- BaCa3SiN4 (I4_1/a, No. 88), temperature: 300: Boltzmann equation in PET-MAD, on a structure that the potential relaxed and DFT didn't share of the lattice thermal conductivity that is tunnelling between modes at 300 K by the Boltzmann equation in a learned potential 44.11 %, share of the heat-carrying phonons' scattering that is by four-phonon collisions at 300 K by the Boltzmann equation in a learned potential 4.7 %, free path beyond which half of the heat is carried at 300 K by the Boltzmann equation in a learned potential 18.5 nm, lattice thermal conductivity along a at 300 K by the Boltzmann equation in a learned potential 1.18 W/(m K), lattice thermal conductivity along b at 300 K by the Boltzmann equation in a learned potential 1.18 W/(m K), lattice thermal conductivity along c at 300 K by the Boltzmann equation in a learned potential 1.37 W/(m K)
- Ni3Mo2O8(TeO3) (C2/m, No. 12): r²SCAN+U (remark: without LO-TO splitting) highest zone-center phonon 960 cm⁻¹
- NpPu6O12 (R-3, No. 148): r2SCAN density 10.92 g/cm³, energy above competing phases -9 meV/atom, cohesive energy 6.59 eV/atom, states at Fermi level 1.11 per eV per atom
- Ba2CuO2Cl (R-3m): AMSET (on r²SCAN's bands) mobility of electrons in the photodiode 3.8 cm²/(V s), mobility of holes in the photodiode 0.3 cm²/(V s)
- Bi3InSe6 (R3m): HSE06 with spin-orbit coupling where it matters, at 300 K density-of-states mass of the holes in HSE06 0.35 mₑ
- fluorite-type CoSi2 (Fm-3m, No. 225): PBEsol shear modulus 75 GPa, Young's modulus 201 GPa; vs measured: Young's modulus 160 GPa
- WPd12 (Im-3, No. 204): r2SCAN shear modulus 52 GPa, Young's modulus 142 GPa
- BaMg5Al2 (Immm, No. 71): r2SCAN volume 26.3 Å³ per atom
- AlSb2Te2BrCl4 (C2/c, No. 15): DD-RSH-CAM with spin-orbit coupling computed excess of the least direct gap over the band gap by DD-RSH-CAM 0.00 eV
- V4BeC2 (Cmcm): r2SCAN volume 10.3 Å³ per atom
- GaVF6 (R-3): HSE06 free path beyond which half of the heat is carried at 300 K by the Boltzmann equation in HSE06 12.1 nm, share of the heat-carrying phonons' scattering that is by four-phonon collisions at 300 K by the Boltzmann equation in HSE06 10.8 %
- CsCuO(110) surface (Cmcm, No. 63): r²SCAN+U ionization energy 2.05 eV
- BaMg2Ga2N4 (Cm): Boltzmann equation in r²SCAN share of the lattice thermal conductivity that is tunnelling between modes at 300 K by the Boltzmann equation in r2SCAN 2.07 %, ratio of the best direction's lattice thermal conductivity to the worst's at 300 K by the Boltzmann equation in r2SCAN 1.88, lattice thermal conductivity in its worst direction at 300 K by the Boltzmann equation in r2SCAN 5.92 W/(m K), mean width of the phonons, as a share of their frequency, at 300 K by the Boltzmann equation in r2SCAN 1.32 %, mean lattice thermal conductivity at 300 K by the Boltzmann equation in r2SCAN 8.20 W/(m K), mean lattice thermal conductivity in r2SCAN at 300 K in grains of 20 nm 2.92 W/(m K)
- Sc4SbS3 (P6_3/mmc, No. 194): r2SCAN shear modulus 57 GPa, Young's modulus 143 GPa
- SrIn2O4 (Pnma): derived from AMSET without the carriers' screening of phonons (r²SCAN's bands fitted to HSE06's, with spin-orbit coupling), and from the phonons' Boltzmann equation (r²SCAN) peak figure of merit with electrons at 900 K for the lattice scaled from 300 K 0.082
- MoTe2 (P6_3/mmc, No. 194): r²SCAN with independent particles and HSE06's gap, at long wavelengths long-wave birefringence by independent particles 0.493, long-wave refractive index by independent particles 4.09; vs measured: size of the birefringence 1.54 (roughly, negative, for light of 1,550 nm, by spectroscopic ellipsometry, on exfoliated multilayer flakes), refractive index 3.3 (2H, at 1550 nm, along c, spectroscopic ellipsometry)
- LiSr4In3 (R-3m): r²SCAN+rVV10 spin polarisation of the current, negative for the minority spin 0.00 %, root-mean-square Fermi velocity 5.13 10⁵ m/s, lowest plasma frequency of any direction 3.23 eV, resistivity times mean free path 24.3 10⁻¹⁶ Ω m², resistivity times mean free path, along the best axis 22.8 10⁻¹⁶ Ω m², resistivity times mean free path, along the worst axis 25.0 10⁻¹⁶ Ω m²
- InSbS3 (Pnma, No. 62): derived from AMSET without the carriers' screening of phonons (r²SCAN's bands fitted to HSE06's, with spin-orbit coupling), and from the phonons' Boltzmann equation (r²SCAN+rVV10) peak figure of merit with holes at 900 K for the lattice scaled from 300 K 0.817
- ScMoO4 (Pbcn, No. 60): r²SCAN+U volume 11.5 Å³ per atom
- Sr3Mg6In5 (Immm): isotropic Eliashberg theory in r²SCAN superconducting temperature by isotropic Eliashberg theory 1.3 K
- ordered Ge0.5Si0.5O2 (P3_121, No. 152), temperature: 300: r2SCAN lattice thermal conductivity along c at 300 K by the Boltzmann equation in r2SCAN 9.49 W/(m K)
- NiSeO4 (Cmcm, No. 63): HSE06 (remark: without scattering by spins) lattice thermal conductivity along a at 300 K by the Boltzmann equation in HSE06 9.44 W/(m K), lattice thermal conductivity along b at 300 K by the Boltzmann equation in HSE06 8.00 W/(m K), lattice thermal conductivity along c at 300 K by the Boltzmann equation in HSE06 6.54 W/(m K), mean lattice thermal conductivity with one isotope of each element at 300 K by the Boltzmann equation in HSE06 8.11 W/(m K), lattice thermal conductivity in its best direction at 300 K by the Boltzmann equation in HSE06 9.44 W/(m K)
- K3Au3Sb2 (R-3m, No. 166): HSE06 computed least direct gap 1.56 eV
- LiCrBr4 (P2/c, No. 13): r²SCAN+rVV10 formation energy -1.29 eV per atom